Computed values

PBE0 predicts that ScInSi₂O₇ [C2] has a computed electronic band gap of 6.2 eV.

In experiments on YNbO4 (C2/c), the band gap is 4.1 eV (powder, absorption edge and luminescence excitation). mBJ gives yttrium niobate (YNbO₄) [I4̄m2] a computed electronic band gap of 2.7 eV.

DFT (LDA) predicts that the hafnium tin oxide HfSnO₄ [F4̄3m] has a computed electronic band gap of 3.6 eV.

HSE06@PBE gives LaLuTa2O8 [C2] (+2% biaxial strain in the (001) plane) a computed electronic band gap of 6.0 eV.

As measured, SnSe2 (P-3m1) has a band gap of 1.2 eV (300 K, optical absorption). GW (G₀W₀@PBE) predicts that CdI2-type tin diselenide (remark: doubtful: the step to a band edge, which was taken from another method's bands, may not hold here) has a computed electronic band gap of 0.7 eV.

PBE0@PBE predicts that beta-germanium nitride [P6₃/m] has a computed electronic band gap of 4.6 eV.

HSE06@PBE gives In3Al3PAs5 [P3m1] (-1.5% biaxial strain in the (0001) plane) a computed electronic band gap of 1.4 eV.

B3LYP predicts that the calcium zinc phosphide CaZn₂P₂ [P3̄m1] has a computed electronic band gap of 2.0 eV.

When TiGe2 (Fddd) is measured, the band gap is 0 eV (metallic, no gap). DFT-r2SCAN predicts that ZrSi2-type titanium digermanide has a computed electronic band gap of 0.0 eV.

HSE06@PBE gives orthorhombic zinc silicon nitride a computed electronic band gap of 5.0 eV.

DFT-r2SCAN predicts that InAlNSb [P3m1] has a computed electronic band gap of 0.0 eV.

DFT-HSE06 predicts that AlB₂N₃ [Amm2] has a computed electronic band gap of 3.8 eV.

DFT-PBEsol gives AgCuAl3 [Cm] (+2.4% uniaxial strain along [100], other dimensions held) a computed electronic band gap of 0.0 eV.

HSE06@PBE predicts that BaNCOCl [P2₁/m] has a computed electronic band gap of 6.8 eV.

In experiments on unstrained CuAlTe2 (I-42d), the band gap is 2.06 eV (approximate). AM05 gives copper aluminum ditelluride (CuAlTe₂) [P3m1] (biaxially strained by -3% in the (0001) plane) a computed electronic band gap of 0.0 eV.

Experimentally, unstrained Ge2SSe (alloy, Pnma) has a band gap of 1.28 eV (optical absorption). PBE0@PBE predicts that Ge₂SSe [Pmn2₁] (biaxially strained by -1.5% in the (010) plane) has a computed electronic band gap of 1.6 eV.

When MgSiO3 (enstatite, Pbca) is measured, the band gap is 8.8 eV (300 K, normal-incidence specular reflectance). HSE06@PBE predicts that MgSiO3 [R3c] has a computed electronic band gap of 7.0 eV.

In experiments on WSSe (P3m1), the optical gap is 1.9 eV (film, 1 layer, 0 K, photoluminescence). PBE+D3(BJ) gives WSSe [P-3m1] (+2% uniaxial strain along [11-20]) a computed electronic band gap of 0.7 eV.

Experiment gives Cu (phase not stated) a band gap of 0 eV (a metal, no gap). rev-vdW-DF2 gives hcp Cu [P63/mmc] (started as P-3m1) a computed electronic band gap of 0.0 eV.

rVV10 gives B4 magnesium sulfide (initialized in the wurtzite phase) a computed electronic band gap of 3.3 eV.

HSE06@PBE predicts that Pb3HgS2Se2 [Cm] has a computed electronic band gap of 0.9 eV.

DFT (LDA) gives GaAlBi₂ intermetallic [R3m] a computed electronic band gap of 0.0 eV.

HSE06@PBE gives a freestanding sheet of Ge₂PBr a computed electronic band gap of 1.7 eV.

HSE06@PBE predicts that Sb2STe2 [Cm] has a computed electronic band gap of 0.5 eV.

DFT-PBE gives SiGa [I4̄m2] a computed electronic band gap of 0.0 eV.

DFT-PBEsol gives LiScN₂Br₂ [P2₁/c] (in the unit cell of LiScN₂Cl₂) a computed electronic band gap of 0.0 eV.

r2SCAN+D4 predicts that Ga₃B₃N₅As [P3m1] (biaxially strained by -0.8% in the (0001) plane) has a computed electronic band gap of 0.0 eV.

GW (G₀W₀@PBE) predicts that HfZrO4 [P-4m2] (+2.4% shear strain between [001] and [110]) has a computed electronic band gap of 5.9 eV.

DFT-PBE predicts that the rhenium molybdenum telluride ReMoTe₄ [P6̄m2] has a computed electronic band gap of 0.0 eV.

DFT-HSE06 predicts that magnesium carbonate (MgCO₃) [R3̄c] (in the unit cell of MgSiO₃) has a computed electronic band gap of 7.1 eV.

When NaInO2 (R-3m) is measured, the band gap is 3.9 eV (rhombohedral delafossite, powder, diffuse reflectance spectroscopy). HSE06@PBE gives α-NaFeO2-type sodium indate [R3̄m] a computed electronic band gap of 3.3 eV.

In experiments on unstrained MnTe (NiAs type, P63/mmc), the optical gap is 1.3 eV (bulk, p-d transition). PW91 gives alpha-manganese telluride ([0001] axis strained uniaxially by -3%) (remark: doubtful: the gap is so narrow that the bands may be crossed or inverted) a computed electronic band gap of 0.1 eV.